- TiWN (space group Cmmm): PET-OMat-S (machine-learned potential) average volume per atom 12.4 Å³ per atom
- cubic vanadium monocarbide: GGA-PBEsol average volume per atom 8.7 Å³ per atom; vs observed: volume 9.14 Å³/atom (diffraction)
- NbW2CN2 (space group P-6m2): AM05 average volume per atom 10.3 Å³ per atom
- HfZr2GeO8 (space group P-4m2): SevenNet-l3i5 (machine-learned potential) average volume per atom 11.4 Å³ per atom